Within mBEEF, InNi4 (space group Immm) (spin polarization neglected) is found to have a theoretical energy band gap of 0.00 eV.
BaLuFe2O5 (space group P4/mmm) was studied in r2SCAN meta-GGA, where its N(E) within ~0.2 eV of E_F equals 0.229 states/eV per atom, its spin polarisation of the electronic states near the Fermi level equals -61.50 % and its maximum spin magnetic moment on a single atom equals 3.853 μ_B.
Within LDA+SOC, LiLuF4 (LLF) (space group P2/c) is found to have an electron band mass of 0.65 m₀.
Pd4Cu3Ag2 (space group Immm) was studied in DFT (PBEsol), where its N(E) within ~0.2 eV of E_F equals 0.506 states/eV per atom.
Within DFT (PBEsol), V8CrMo3 (space group C2/m) ((100)-plane biaxial strain: +1%) is found to have a N(E) within ~0.4 eV of E_F of 1.176 states/eV per atom, a ΔE vs. the undeformed cell of 2.508 meV per atom and a mean in-plane normal stress in the tension-positive convention of 2.647 GPa.
In8P2As4BiSb (space group I-42m) was studied in PET-OMat-S (machine-learned potential) (remark: without LO-TO splitting), where its highest Γ-point phonon frequency equals 276 cm⁻¹.
zinc-blende mercury selenide was studied in sX-LDA (remark: doubtful: it includes the strain energy of another functional's geometry), where its total energy with respect to the P63/mmc structure equals -118.4 meV per atom.
Within r²SCAN+D3(BJ), Ga2SSe2 (space group P-3m1) is found to have a ΔE_f of -0.57 eV/atom.
Within DFT-LDA, Cd4SeSPo2 (space group Aem2) (remark: doubtful: it includes the strain energy of another functional's geometry) is found to have a relative energy E_rel (reference: I-4 ordering) of 1.154 meV per atom.
ordered Hf0.5Ti0.5CrN (space group Pm) was studied in HSE06 hybrid DFT (remark: doubtful), where its magnetic moment equals 0.34 μ_B/atom.
W2MoSe6 (space group P-6m2) (+1.5% (0001) biaxial strain, out-of-plane dimension fixed) was studied in rev-vdW-DF2, where its theoretical energy band gap equals 0.88 eV.
LuNbO4 (space group P2/c) (on the lattice of BiNbO4) was studied in HSE06+BSE (remark: doubtful), where its lowest direct exciton binding energy equals 1.285 eV, its energy of the lowest optically active exciton equals 4.210 eV and its refractive index n at 589 nm with electron-hole interaction equals 2.192.
Within DFT (PBEsol), C40 chromium disilicide (space group P6222) (-0.5% [0001] uniaxial strain) is found to have a ΔE vs. the undeformed cell of 0.378 meV per atom and a uniaxial stress (tension positive) of -2.010 GPa.
Nb4Re (space group I4/m) was studied in r2SCAN meta-GGA, where its mass density equals 10.78 g/cm³, its nearest-neighbor distance averaged over all atoms equals 2.776 Å, its unit-cell parameter a equals 7.304 Å, its unit cell dimension c equals 3.223 Å and its average nearest-neighbor distance at the 14-coordinate Nb site equals 3.007 Å.
Within rMS-RPBEl, C3Cl3N3 (space group C2/c) (2 GPa) is found to have a theoretical energy band gap of 3.93 eV.
Within SevenNet-0 (machine-learned potential), Zn2GeVP4 (space group I-4) is found to have a c44 of 21.33 GPa, a VRH Poisson's ratio of 0.374, a polycrystalline longitudinal sound velocity of 4.822 km/s, a S-wave velocity of the polycrystalline material of 2.161 km/s and a θ_D from the mean sound velocity of 265.2 K.
Within HSE06 hybrid DFT, AgCuInGaSe4 (space group I-4) ((100)-plane biaxial strain: +1%) is found to have a theoretical energy band gap of 1.06 eV.
Within DFT (PBEsol), VPt3 (space group Pmmn) is found to have an average volume per atom of 14.4 A^3/atom. In the lab, VPt3 (Pm-3m) shows a volume of 14.49 Å³/atom (diffraction).
Within DFT (PBEsol), RbZnCoH6 (space group P312) is found to have a θ_D from the mean sound velocity of 330.2 K.
Within DFT-LDA, Zr4PSe5 (space group C2/m) ((001)-plane biaxial strain: +1.6%) is found to have a theoretical energy band gap of 0.00 eV.
MgTaCo2 (space group Fm-3m) (in the MgTaRu2 lattice) was studied in PBEsol+DMFT, where its long-time d-shell moment in the paramagnet (maximum over sites) equals 0.466 μ_B, its max. d-shell μ_inst equals 1.478 μ_B and its mass enhancement m*/m equals 1.886.
CSi4 (space group Imm2) was studied in HSE06 hybrid DFT, where its theoretical energy band gap equals 0.00 eV. As measured, Si0.8C0.2 (alloy, amorphous) has a band gap of 2.0 eV (film, plasma-deposited from SiH4 and C2H4).
Ga6N2P3Sb (space group Pm) was studied in SCAN (remark: doubtful: it includes the strain energy of another functional's geometry), where its ΔE_f equals -0.19 eV/atom.
ZnPb4SSe4 (space group I4/m) was studied in DFT (PBEsol), where its reciprocal of the direction-averaged inverse hole effective mass equals 0.228 m₀.
ordered Mg0.4Hg0.6Te (space group I-4m2) was studied in r2SCAN meta-GGA, where its average volume per atom equals 34.8 A^3/atom.
Ru9Al (space group P-6m2) ((11-20)-plane biaxial strain: -0.5%) was studied in GFN1-xTB (tight binding), where its average volume per atom equals 13.8 A^3/atom.
KBaSb (space group P-62m) was studied in PET-OMat-S (machine-learned potential), where its lowest Γ-point phonon frequency excluding acoustic modes (imaginary reported as negative) equals 46.14 cm⁻¹.
Within PET-OMat-S (machine-learned potential), Ru4LiGaGe2 (space group P4/mmm) is found to have a ΔE_f of -0.19 eV/atom.
monoclinic gallium(III) sulfide (space group Cc) (shear strain of +1.12% between the [001] and [010] directions) was studied in GLLB-SC, where its reciprocal of the direction-averaged inverse hole effective mass equals 0.912 m₀.
Within HSEsol, Mg2HfAl (space group P4/mmm) is found to have an average volume per atom of 19.3 A^3/atom.
HfRe2S3Se2Te (space group Cm) ((001)-plane biaxial strain: -1.6%) was studied in r²SCAN+rVV10, where its unit-cell parameter a equals 16.89 Å, its lattice parameter b equals 3.290 Å, its unit cell dimension c equals 6.873 Å, its mass density equals 8.487 g/cm³, its nearest-neighbor distance averaged over all atoms equals 2.462 Å and its minimum first-shell coordination distance d_min of Re equals 2.346 Å.
Within EAM (force field), Pt5Ni3 (space group R-3m) is found to have an average volume per atom of 13.3 A^3/atom.